Calculated properties

When WMoO6 (space group Cmm2) (+3% uniaxial strain along [001]) is calculated with rSCAN, the calculated smallest direct gap is 1.074 eV.
When 4H-SiC is calculated with HSE06+D3(BJ), the calculated smallest direct gap is 4.405 eV. When SiC (3C, F-43m) is measured, the smallest direct gap is 6.0 eV (298 K).
We ran PBEsol on PtSe (space group P42/m) (remark: doubtful: the gap is so narrow that the bands may be crossed or inverted) and found that its calculated smallest direct gap is 0.200 eV.
When Cr2Se3 (space group R-3) (+2.25% uniaxial strain along [0001]) is calculated with SCAN, the calculated smallest direct gap is 0.272 eV.
When tetragonal ZnSn₂MgO₄ (space group I4mm) is calculated with PBEsol, the calculated smallest direct gap is 1.463 eV.
We ran HSE06@PBE on KBiTe2 (space group R-3m) (+1.6% biaxial strain in the (0001) plane) and found that its calculated smallest direct gap is 1.692 eV.
We ran HSE06@PBE on hexagonal Zn₃Cs₂N₂Te (space group P6/mmm) and found that its calculated smallest direct gap is 0.963 eV.
When Sn2S3Se (space group Ima2) (+0.5% biaxial strain in the (001) plane) is calculated with HSE06@PBE, the calculated smallest direct gap is 1.530 eV.
We ran LDA on hexagonal GaN (space group P6₃/mmc) and found that its calculated smallest direct gap is 1.679 eV. When GaN (wurtzite, P63mc) is measured, the band gap is 3.4 eV (at Γ).
When cubic BaZrO3 (space group Pm-3m) (-2% uniaxial strain along [111]) is calculated with LDA, the calculated smallest direct gap is 3.110 eV. Experiment gives unstrained BaZrO3 (cubic perovskite, Pm-3m) a smallest direct gap of 4.86 eV (UV-visible transmittance).
When ScInN2 (space group R-3m) is calculated with r2SCAN, the calculated smallest direct gap is 3.016 eV.
We ran PBE0@PBE on monoclinic ordered In₀.₅Ga₀.₅P (space group Cm) (+1.5% axial strain in the [100] direction) and found that its calculated smallest direct gap is 2.058 eV. When unstrained In0.5Ga0.5P (alloy, F-43m) is measured, the band gap is 1.9 eV (298 K, direct, disordered, lattice-matched to GaAs, spectroscopic ellipsometry).
We ran PBE on monoclinic Al₂In₂As₂SbP (space group Pm) (under biaxial strain of +2% in the (100) plane) and found that its calculated smallest direct gap is 0.290 eV.
We ran B3PW91 on LaInTe3 (space group P3m1) and found that its calculated smallest direct gap is 1.460 eV.
We ran HSE06 on Sc2ZnSiO6 (space group P-6m2) and found that its calculated smallest direct gap is 1.971 eV.
When trigonal YLaO₃ (space group P3m1) (pressure: 10 GPa) is calculated with HSE06, the calculated smallest direct gap is 5.899 eV.